* anatase polymorph of TiO2, (101) thin film, +3% in-plane biaxial strain, C2/m, in the ideal anatase cell setting: GGA-PBEsol (remark: not checked against measurements) length of lattice vector a 3.694 Å, unit-cell dimension b 3.883 Å, unit cell parameter c 9.786 Å, V/Z 35.07 Å³, greatest deviation of any interaxial angle from 90° 2.0 degrees
* w-GaN:(Mg,O) with Mg substituting 4.17% of cations and O substituting 4.17% of anions, zero pressure, one Ga46Mg2N46O2 SQS: r²SCAN+rVV10 (remark: not checked against measurements) unit-cell dimension a 3.183 Å, c lattice parameter 5.177 Å
* rock salt-type GaN:Zn,Nb (4.17% Zn, 2.08% Nb, relative to all cations), zero pressure, one Ga45Zn2NbN48 SQS: r²SCAN (remark: not checked against measurements) unit-cell dimension a 4.231 Å
* wurtzite AlN alloyed with Sc at 50% of cation sites, with Sc filling contiguous (0001) planes in turn, Al24Sc24N48 cell at its equilibrium lattice parameters: LDA unit-cell dimension a 3.278 Å, c lattice parameter 5.127 Å
* a (001) superlattice of perovskite SrTiO3 and CaZrO3, 1 and 1 cation planes in turn, stress-free, space group Pc, pseudocubic axes a ≤ b: LDA (remark: not checked against measurements) length of lattice vector a 3.920 Å, unit-cell dimension b 3.920 Å, unit cell parameter c 3.916 Å, V/Z 60.17 Å³, mean metal–anion–metal bridging angle between octahedra 154.0 degrees, greatest deviation of any interaxial angle from 90° 0.6 degrees
* wurtzite-structure AlN containing 8.33 at.% zinc and 8.33 at.% zirconium relative to total cations, (0001) film, εxx = εyy = -3%, single SQS cell (Al40Zn4Zr4N48): GGA-PBEsol (remark: not checked against measurements) unit-cell dimension a 3.076 Å, c lattice parameter 5.125 Å
* rock-salt SnP (space group Fm-3m): r²SCAN length of lattice vector a 5.5516 Å; vs experimental value: a = 5.536 Å (NaCl type)
* C14 HfAl2 (space group No. 194): r²SCAN length of lattice vector a 5.231 Å, unit-cell parameter c 8.650 Å; vs experimental value: a = 5.25, c = 8.68 Å
* wurtzite-structure AlN containing 16.7 at.% magnesium and 16.7 at.% germanium relative to total cations, zero pressure, one Al32Mg8Ge8N48 SQS: LDA (remark: not checked against measurements) unit-cell dimension a 3.130 Å, c lattice parameter 5.018 Å
* polar orthorhombic (Pca21) ZrO2, (111) film at -2% biaxial strain: GGA-PBEsol (remark: not checked against measurements) unit-cell dimension a 5.210 Å, cell length b 5.016 Å, c lattice parameter 5.039 Å
* polar orthorhombic (Pca21) HfO2, (011) film at 0% biaxial strain: LDA (remark: not checked against measurements) unit-cell dimension a 5.182 Å, cell length b 4.977 Å, c lattice parameter 4.997 Å
* TiOsP (space group No. 189): r²SCAN length of lattice vector a 6.230 Å, unit-cell parameter c 3.704 Å; vs experimental value: a = 6.285, c = 3.625 Å (powder X-ray diffraction)
* Sc-doped rocksalt GaN with 45.8% of the cation sites substituted, zero pressure, one Ga26Sc22N48 SQS: LDA unit-cell dimension a 4.309 Å
* zinc blende GaN with B on 25% of the cation sites, stress-free, one quasi-random Ga36B12N48 cell: r²SCAN (remark: not checked against measurements) unit-cell dimension a 4.286 Å
* wurtzite GaN alloyed with Er at 33.3% of the cation sites, zero pressure, one Ga32Er16N48 SQS: r²SCAN (remark: not checked against measurements) unit-cell dimension a 3.390 Å, c lattice parameter 5.306 Å
* polar orthorhombic (Pca21) ZrO2 with Al on 6.25% of the cation sites and F on 3.12% of the anion sites, stress-free, one quasi-random Zr30Al2O62F2 cell: LDA (remark: not checked against measurements) unit-cell dimension a 5.212 Å, cell length b 4.999 Å, c lattice parameter 5.021 Å
* wurtzite ZnO with Al on 12.5% of the cation sites and compensating vacancies on 6.25% of the cation sites, stress-free, one quasi-random Zn39Al6O48 cell: r²SCAN (remark: not checked against measurements) unit-cell dimension a 3.215 Å, c lattice parameter 5.158 Å
* zincblende AlN doped with O on 12.5% of anion sites and compensated by vacancies on 4.17% of cation sites, Al46N42O6 cell at its equilibrium lattice parameters: r²SCAN+rVV10 (remark: not checked against measurements) unit-cell dimension a 4.357 Å
* Ca/W co-substituted Pca2₁ ZrO2 (Ca on 6.25% of cation sites, W on 6.25% of cation sites), zero pressure, one Zr28Ca2W2O64 SQS: LDA (remark: not checked against measurements) unit-cell dimension a 5.210 Å, cell length b 5.021 Å, c lattice parameter 5.040 Å
* polar orthorhombic (Pca21) ZrO2 with Sc on 3.12% of the cation sites and F on 1.56% of the anion sites, stress-free, one quasi-random Zr31ScO63F cell: HSE (remark: not checked against measurements) unit-cell dimension a 5.267 Å, cell length b 5.056 Å, c lattice parameter 5.085 Å
* Ga0.75Sc0.25N:O in the held-flat layered hexagonal structure, O on 6.25% of anion sites, compensating cation vacancies on 2.08% of cation sites, zero pressure, one Ga35Sc12N45O3 SQS: r²SCAN+rVV10 (remark: not checked against measurements) unit-cell dimension a 3.415 Å, c lattice parameter 4.555 Å
* Ba-substituted polar orthorhombic Hf0.5Zr0.5O2 with Ba on 3.12% of cation sites and 1.56% of the O sites vacant to compensate it, (111) film, εxx = εyy = 0%, single SQS cell (Zr16Hf15BaO63): r²SCAN (remark: not checked against measurements) unit-cell dimension a 5.286 Å, cell length b 5.057 Å, c lattice parameter 5.103 Å
* Sc-substituted rutile TiO2 (8-f.u. supercell, 2 Sc_Ti, 1 oxygen vacancy), lowest arrangement found, (110) film clamped to the lattice of RuO2, space group Imm2, the ideal rutile cell's axes a ≤ b: LDA (remark: not checked against measurements; for one orientation of the dopants) length of lattice vector a 4.524 Å, unit-cell dimension b 4.524 Å, unit cell parameter c 3.079 Å, V/Z 31.37 Å³, greatest deviation of any interaxial angle from 90° 5.5 degrees
* In-substituted polar orthorhombic Hf0.5Zr0.5O2 with In on 12.5% of cation sites and 3.12% of the O sites vacant to compensate it, zero pressure, one Hf14Zr14In4O62 SQS: LDA (remark: not checked against measurements) unit-cell dimension a 5.164 Å, cell length b 5.024 Å, c lattice parameter 5.051 Å
* B-substituted AlN in the zinc blende structure, with a B cation site fraction of 6.25%, zero pressure, one Al45B3N48 SQS: GGA-PBEsol (remark: not checked against measurements) unit-cell dimension a 4.331 Å
* perovskite SrHfO3 with 1 Al for Hf and 1 Ta for Hf in 8 formula units, lowest arrangement found, stress-free, space group P-1, pseudocubic axes a ≤ b ≤ c: LDA (remark: not checked against measurements) length of lattice vector a 3.990 Å, unit-cell dimension b 3.991 Å, unit cell parameter c 3.999 Å, V/Z 63.69 Å³, mean metal–anion–metal bridging angle between octahedra 160.5 degrees, greatest deviation of any interaxial angle from 90° 0.1 degrees
* polar orthorhombic (Pca21) ZrO2 with La on 12.5% of the cation sites and compensating vacancies on 3.12% of the O sites, (001) film at 0% biaxial strain, one quasi-random Zr28La4O62 cell: GGA-PBEsol (remark: not checked against measurements; the polar phase is strongly distorted) unit-cell dimension a 5.257 Å, cell length b 5.127 Å, c lattice parameter 5.181 Å
* zinc blende AlN with compensating cation and N vacancies on 4.17% and 4.17% of their respective sites, Al46N46 cell at its equilibrium lattice parameters: GGA-PBEsol unit-cell dimension a 4.393 Å
* TiAl3-type HfGa3: GGA-PBEsol length of lattice vector a 3.844 Å, unit-cell parameter c 8.9549 Å; vs experimental value: a = 3.878, c = 9.017 Å (polycrystal, powder X-ray diffraction)
* wurtzite Al0.75Sc0.25N with B on 8.33% of the cation sites, (0001) film at +1% biaxial strain, one quasi-random Al32Sc12B4N48 cell: r²SCAN (remark: not checked against measurements) unit-cell dimension a 3.242 Å, c lattice parameter 4.919 Å
* wurtzite Al0.67Sc0.33N alloyed with La at 4.17% of the cation sites, zero pressure, one Al30Sc16La2N48 SQS: LDA (remark: not checked against measurements) unit-cell dimension a 3.279 Å, c lattice parameter 4.962 Å
* wurtzite GaN alloyed with Lu at 4.17% of the cation sites, zero pressure, one Ga46Lu2N48 SQS: r²SCAN (remark: not checked against measurements) unit-cell dimension a 3.205 Å, c lattice parameter 5.204 Å